Computed values

Compound & Space group & Case & experiment & Functional & Remark & Result \\
\hline
rhombohedral NaGeCl3 & R3c, no. 161 & +2.25% (0001) biaxial strain & - & r2SCAN meta-GGA & doubtful: two programs disagree under PBEsol & strain normal to the (0001) plane -1.845 % \\
tetragonal PbTlI3 & I4/mcm, no. 140 & - & PbTlI3 (Cmcm): band gap = 2.25 eV (single crystal) & HSE06 hybrid DFT & - & theoretical smallest direct gap 2.126 eV \\
monoclinic Ga3Hg3Sb2AsTe3 & Cm, no. 8 & - & - & MACE-MPA-0 (machine-learned potential) & - & volume 32.1 Å³ per atom \\
monoclinic SnCdCu2SeTe3 & Cm, no. 8 & - & - & r2SCAN meta-GGA & doubtful: the gap is so narrow that the bands may be crossed or inverted & theoretical smallest direct gap 0.121 eV \\